The (100) surface of B3NP2 (space group Imm2) (7.5 Å film) was studied in hybrid DFT (HSE06), where its ionization energy equals 6.14 eV. The (001) face of alpha-cristobalite germanium dioxide (space group P4$_1$2$_1$2) (7.3 Å slab) was studied in HSE03, where its ionization energy equals 9.16 eV. Within PBE0@PBE, the (11-20) surface of wurtzite AlSb (space group P63mc) (10.9 Å film) is found to have an ionization energy of 5.63 eV. Measurements on AlSb (phase not stated) find an ionisation energy of 5.22 eV (photothreshold). Within HSE06@PBE, the (010) face of monoclinic Pb$_6$SSe$_5$ (space group C2/m) (19.7 Å slab) is found to have an ionization energy of 4.84 eV. Within DFT (LDA), a slab cut parallel to the (110) plane of BP (boron phosphide) (≈8-Å-thick layer) is found to have an ionization energy of 5.82 eV. Within DFT (LDA), a sheet of 3R-MoTe2 (space group R3m) (3 layers) (remark: doubtful) is found to have an ionization energy of 4.91 eV. Experimentally, MoTe2 (P63/mmc) has an ionisation energy of 4.9 eV ((0001) face, photoemission). A two-dimensional crystal of MoO$_3$ (molybdenum trioxide) was studied in DFT (PBEsol), where its ionization energy equals 8.53 eV. Within PBE+D3(BJ), the (100) surface of Cd4ZnS2Se3 (space group Imm2) (8.3 Å film) is found to have an ionization energy of 5.81 eV. The (110) face of NaCl (sodium chloride) (4.0 Å slab) was studied in HSE06@PBE, where its ionization energy equals 7.53 eV. Measurements on NaCl (Fm-3m) find an ionisation energy of 8.54 eV (photoelectric threshold). Within DFT (PBE), the (100) surface of Mg2SnSiN4 (space group I-4) (9.5 Å film) is found to have an ionization energy of 5.32 eV. The (10-10) face of 4H-silicon carbide (slab thickness 10.7 Å, H-passivated) was studied in HSE06@PBE, where its ionization energy equals 5.60 eV. A two-dimensional crystal of alpha-germanium selenide (space group Pnma) (4-layer slab) was studied in HSE06@PBE, where its ionization energy equals 4.81 eV. Experiment gives GeSe (orthorhombic layered, Pnma) an ionisation energy of 5.48 eV (XPS). The (0001) face of trigonal SnO$_2$ (tin dioxide) (space group P3$_2$21) (6.3 Å slab) was studied in DFT (PBEsol), where its ionization energy equals 7.83 eV. Measurements on SnO2 (P42/mnm) find an ionisation energy of 7.9 eV. The (11-20) face of trigonal InGaBP$_3$ (space group P3m1) (3.7 Å slab) was studied in PW91, where its ionization energy equals 5.38 eV. A two-dimensional crystal of monoclinic CrPSe$_4$ (space group C2/m) (1 layer thick) was studied in hybrid DFT (HSE06), where its ionization energy equals 6.01 eV. A (0001) film of AlN (about 15 Å thick, with Sc for the outermost Al) was studied in DFT (PBE), where its ionization energy equals 3.59 eV. Within DFT (LDA), the (110) face of rocksalt lead telluride (space group Fm-3m) (11.4 Å slab) is found to have an ionization energy of 4.77 eV. In the lab, PbTe (Fm-3m) shows an ionisation energy of 5 eV (photoemission threshold). A sheet of HgGeBr6 was studied in DFT (LDA), where its ionization energy equals 7.00 eV. The (010) surface of SnSiO4 (space group Cmmm) (12.9 Å film) was studied in r2SCAN+D3(BJ), where its ionization energy equals 7.59 eV. The (11-20) face of trigonal ordered Ga$_{0.5}$Al$_{0.5}$N (space group P3m1) (4.7 Å slab) was studied in RPBE, where its ionization energy equals 5.32 eV. The (11-20) face of trigonal Y$_3$C$_2$I (space group P-3m1) (3.7 Å slab) was studied in DFT (PBE), where its ionization energy equals 2.00 eV. Within PBE+D3(BJ), the (11-20) surface of Ga2AlP2As (space group P3m1) (7.9 Å film) is found to have an ionization energy of 5.44 eV. The (10-11) face of ilmenite potassium metaantimonate (4.5 Å slab) was studied in DFT (r2SCAN), where its ionization energy equals 5.93 eV. Within DFT (PBEsol), a sheet of Janus PtSSe (space group P3m1) (1 layer) (remark: doubtful) is found to have an ionization energy of 5.64 eV.